DFT results

- VNi5 (P2/m): r2SCAN largest site-resolved magnetic moment 0.51 Bohr magnetons, spontaneous magnetization 0.37 T, absolute value of the spin polarization at EF 47 %, energy gain of the FM state over the most stable alternative spin configuration 7 meV per magnetic atom
- cadmium tin arsenide CdSnAs4 (Pnma): r2SCAN+rVV10 formation energy from the elements 0.0 eV per atom
- arsenic(V) oxide (C2/c): r2SCAN mean atomic volume 11 A^3/atom [measured: As2O5 (P212121): volume = 12.07 Å³/atom (diffraction)]
- Ag8Ta7PoF48 (Cmmm): HSE06 calculated bandgap energy 0.7 eV
- intermetallic WCo (P6_3/mmc): r2SCAN (remark: the magnetic order is undecided) largest site-resolved magnetic moment 0.73 Bohr magnetons, spontaneous magnetization 0.00 T, absolute value of the spin polarization at EF 0.00 %, energy gain of the FM state over the most stable alternative spin configuration -1 meV per magnetic atom
- silicon nitride (P6_3/m): HSE06 calculated minimum direct energy gap 5.55 eV [measured: Si3N4 (Fd-3m): band gap = 5.05 eV]
- NaTa4Sb2 (I4/mmm): r2SCAN+rVV10 mass density 11.29 g/cm^3, energy relative to the most stable decomposition products 25 meV per atom, cohesive energy (E_coh) 5.97 eV per atom, density of states at the Fermi level 0.30 per eV per atom
- LiCa2Mg12Ni4AlO20 (Cm): r2SCAN+U+rVV10, without spin-orbit coupling, over all directions average electron effective mass 2.83 m0
- sodium indium oxide Na4InO (F-43m): r2SCAN bulk modulus 24 GPa
- intermetallic Ta24Os5Ir3 (Im-3), (100) slab: PBEsol surface energy 3.2 J/m^2
- lanthanum terbium iridium oxide La16TbIr15O48 (P-1), (001) slab: r2SCAN (remark: may be polar) surface energy 1.6 J/m^2
- K3Ir6Ge5Si (Imm2), (001) surface: r2SCAN surface energy 0.4 J/m^2
- Ti3Ir2SnO (Fd-3m), (331) surface: r2SCAN surface energy 1.8 J/m^2
- Hf2Te (C2/m): PBEsol mass density 10.62 g/cm^3, energy relative to the most stable decomposition products 39 meV per atom, density of states at the Fermi level 0.73 per eV per atom
- holmium oxychloride (P4/nmm): r2SCAN+rVV10 mean atomic volume 16 A^3/atom [measured: volume = 16.68 Å³/atom (diffraction)]
- Tl2Bi4PtO8 (P-1): HSE06+D3 net spin moment 0.0 Bohr magnetons per atom
- ScInF6 (R-3): r2SCAN0 calculated bandgap energy 9.8 eV
- Sr2P (R-3m): r2SCAN shear elastic modulus 10 GPa, tensile modulus 25 GPa
- niobium manganese iron silicide Nb2MnFe2Si (Cmcm): r2SCAN largest site-resolved magnetic moment 2.27 Bohr magnetons, spontaneous magnetization 0.00 T, absolute value of the spin polarization at EF 0.00 %, energy gain of the FM state over the most stable alternative spin configuration -34.9 meV per magnetic atom
- NbO(AsO4) (P4/n): r2SCAN+D4 mean atomic volume 12 A^3/atom
- Mg3In2Si3O12 (Ia-3d): HSE06 calculated minimum direct energy gap 5.33 eV
- lithium magnesium palladium fluoride LiMg4PdF12 (P2_12_12): PBEsol mean atomic volume 11 A^3/atom
- PtSbI (P21/m): r2SCAN+rVV10 mean atomic volume 29 A^3/atom
- barium bismuth telluride Ba7Bi2Te4 (P1), (2-21) slab: r2SCAN+rVV10 surface energy 0.6 J/m^2
- CdCoS2 (Pna21): r2SCAN+rVV10 mass density 4.61 g/cm^3, cohesive energy (E_coh) 3.73 eV per atom
- cadmium zinc beryllium telluride CdZnBe2Te4 (I-4), Sb_{Te}: the study of a defect (r2SCAN+rVV10, against HSE06's band edges, with one trapped carrier's self-interaction removed) ΔHf of the defect at EF = E_VBM + Eg/2 in its most favorable growth limit 0.21 eV
- LiNb6In2B3Bi2 (P-3m1): r2SCAN net spin moment 0.0 Bohr magnetons per atom
- LiCu3Si (Cmcm): r2SCAN formation energy from the elements -0.2 eV per atom
- intermetallic Pd2Al (I4/mmm), (110) slab: r2SCAN surface energy 1.5 J/m^2
- Ga16Ge15As8Te8 (P3m1): r2SCAN mean atomic volume 26 A^3/atom
- CeThO4 (P-3m1): r2SCAN+rVV10 shear elastic modulus 75 GPa, tensile modulus 197 GPa
- Cu6HfO8 (Fm-3m): r2SCAN+U largest site-resolved magnetic moment 0.62 Bohr magnetons, spontaneous magnetization 0.00 T, energy gain of the FM state over the most stable alternative spin configuration -52 meV per magnetic atom